DFT results

Task: estimate the r2SCAN result for K2NaLiTe2 [P-4m2, #115].
Answer: V/N 32.7 Å^3/atom

Q: What does LDA give for InGaTe2 [I4/mcm, #140] (-1.5% uniaxial deformation along [100])?
A: The min. optical phonon freq. at Γ (imag. as negative) is -47.67 1/cm.

Q: What does HSE06 give for MgSrZnN2 [I4mm, #107]?
A: The calculated lowest direct band-gap energy E_dir is 1.054 eV.

Task: estimate the PBEsol result for In3Ga2Al2P7 [R3m, #160].
Answer: formation energy from the elements -0.34 eV atom⁻¹

Q: What does PBEsol give for NbPd4 [I4/m] (-1.5% biaxial strain in the (001) plane)?
A: The min. optical phonon freq. at Γ (imag. as negative) is 141.9 1/cm.

Q: What does r2SCAN give for SnZn4Te2Se3 [Cm, #8]?
A: The electron effective mass is 0.88 m₀.

Task: estimate the r2SCAN+rVV10 result for CaZrPbO5 [P-1, #2] (+2.4% uniaxial deformation along [100]).
Answer: V/N 14.1 Å^3/atom

Task: estimate the HSE06 result for Y2Pt3PdGa2 [P3m1, #156].
Answer: calculated band gap 0.00 eV

Task: estimate the BEEF-vdW result for Cs4BeSb2 [R-3m].
Answer: formation energy from the elements -0.38 eV atom⁻¹

Task: estimate the HISS result for Na2SbO3F [I4mm].
Answer: calculated lowest direct band-gap energy E_dir 4.850 eV

Task: estimate the r2SCAN result for Ruddlesden-Popper Ba2SnO4 (+4.5% uniaxial deformation along [100]) (remark: without LO-TO splitting).
Answer: highest phonon wavenumber at q = 0 (without LO–TO splitting) 633 1/cm

Task: estimate the r2SCAN result for Ba2TiNbO6 [Fm-3m] (at 2 GPa).
Answer: room-temperature resistivity 17.8 μΩ·cm

Task: estimate the r2SCAN result for cubic SrGeO3.
Answer: V/N 11.0 Å^3/atom
In the lab, SrGeO3 (C2/c) shows a volume of 15.91 Å³/atom (293 K, diffraction).

Task: estimate the PBEsol+U result for Zn2PbO4 [Fd-3m] (on the lattice of Ni2PbO4).
Answer: calculated band gap 0.00 eV

Task: estimate the PBEsol result for BaSrCuGa [R3m, #160].
Answer: formation energy from the elements -0.23 eV atom⁻¹

Q: What does HSE06 give for Mg2Pb3S3Se2 [R-3m, #166]?
A: The V/N is 24.0 Å^3/atom.

Task: estimate the PET-OMAD-S (machine-learned potential) result for Ca2Ga3Ge [Cm, #8].
Answer: formation energy from the elements -0.52 eV atom⁻¹

Task: estimate the HSE06 result for Pd2CoAu [P4/mmm, #123].
Answer: min. optical phonon freq. at Γ (imag. as negative) 88.65 1/cm

Task: estimate the PBEsol result for CaVZnF6 [P312, #149] (remark: without LO-TO splitting).
Answer: highest phonon wavenumber at q = 0 (without LO–TO splitting) 440 1/cm

Q: What does HISS give for ZnCrF6 [R-3, #148] (-1.2% uniaxial deformation along [0001]) (remark: without LO-TO splitting)?
A: The highest phonon wavenumber at q = 0 (without LO–TO splitting) is 697 1/cm.

Q: What does PET-OMAD-S (machine-learned potential) give for Y2ScAlN4 [R3m, #160]?
A: The G_Hill is 114.7 GPa, the polycrystalline Young's modulus (Hill) is 285.3 GPa, the second-order elastic constant C11 is 340.9 GPa, the second-order elastic constant C12 is 124.5 GPa, the second-order elastic constant C13 is 87.37 GPa and the second-order elastic constant C33 is 391.2 GPa.

Task: estimate the HSE06 result for delafossite ScCuO2 [R-3m] (-3.6% uniaxial strain along [0001], other dimensions held).
Answer: calculated band gap 3.58 eV
Experimentally, unstrained ScCuO2 (3-layer polytype, R-3m) has an optical gap of 3.88 eV (powder, UV-vis absorption spectra).

Q: What does EAM (force field) give for Zr2CuPdAl2 [C2/m, #12]?
A: The highest Γ-point phonon frequency of the simulation cell is 387.1 1/cm and the mixing enthalpy with respect to Imma ZrCuAl and Imma ZrPdAl is 0.504 meV atom⁻¹.

Task: estimate the optPBE-vdW result for AgBi3S6 [P-1] (-1.6% uniaxial strain along [010]).
Answer: V/N 25.5 Å^3/atom

Q: What does HSE06 give for KLiCu2Se2 [C2/m, #12]?
A: The calculated band gap is 1.52 eV.

Q: What does PBEsol give for MgPt2Si2 [C2/m]?
A: The room-temperature resistivity is 21.4 μΩ·cm.

Task: estimate the PET-OMat-S (machine-learned potential) result for HfRuNiAl [F-43m].
Answer: polycrystalline P-wave velocity 4.787 km s⁻¹, polycrystalline shear wave velocity 2.103 km s⁻¹ and Debye temperature Θ_D from the average sound velocity 288.0 K

Q: What does mBEEF give for ScHfZr2N [P4/mmm]?
A: The V/N is 18.5 Å^3/atom.

Task: estimate the SevenNet-0 (machine-learned potential) result for CsKSb2SSe3 [P1, #1] (-2.25% equibiaxial strain in (001), other strain components zero).
Answer: ΔE vs. the undeformed cell 2.215 meV atom⁻¹ and ⟨σ_∥⟩ (tension positive) -0.423 GPa

Task: estimate the r2SCAN-L result for TiNb5W2Al4 [I4mm, #107].
Answer: electronic DOS in a window of about ±0.4 eV centered on the Fermi energy 0.725 states/eV per atom and mixing enthalpy with respect to P4/mmm Ti3WAl2 and P4/mmm Nb3WAl2 -2.413 meV atom⁻¹

Q: What does PBEsol give for TiMoAl [P63/mmc, #194]?
A: The basal-plane ρλ is 11.54 10⁻¹⁶ Ω m², the (ρλ)_c is 16.53 10⁻¹⁶ Ω m², the Poisson's ratio ν_H in the Hill approximation is 0.333, the polycrystalline P-wave velocity is 6.441 km s⁻¹, the polycrystalline shear wave velocity is 3.226 km s⁻¹ and the Debye temperature Θ_D from the average sound velocity is 434.3 K.

Task: estimate the PET-MAD-S 1.6 (machine-learned potential) result for Cr6N [P-31m, #162].
Answer: min. optical phonon freq. at Γ (imag. as negative) 62.87 1/cm